DFT results

- magnesium titanate (space group P4mm, No. 99), pressure: 15 GPa: SCAN calculated band gap 3.08 eV [experiment: MgTiO3 (R-3) at ambient pressure: band gap = 3.7 eV (298 K)]
- cesium hexafluorosilicate (space group Fm-3m, No. 225): GW (G0W0@PBEsol) calculated band gap 11.01 eV
- vacancy-ordered double perovskite cesium hexachlorostannate (space group Fm-3m, No. 225), -1.2% biaxial strain parallel to (001): r²SCANh calculated band gap 3.90 eV [experiment: unstrained Cs2SnCl6 (vacancy-ordered double perovskite, Fm-3m): band gap = 3.9 eV]
- ordered Sn0.2Ge0.8Te (space group R3m, No. 160): revPBE calculated band gap 0.64 eV
- Ga2AsP (space group Cm), -2% uniaxial strain along [001]: revPBE+D3 calculated band gap 0.94 eV [experiment: unstrained Ga2AsP (alloy, F-43m): band gap = 2.0 eV (300 K)]
- Cd7Sn (space group P4/mmm, No. 123): MS2 calculated band gap 0.00 eV
- ordered Sc0.75In0.25N (space group C2/c, No. 15): PBE calculated band gap 1.06 eV
- Sr2ZnS3 (space group Pnma, No. 62), +1.2% biaxial strain parallel to (001): HSE06@PBE calculated band gap 3.42 eV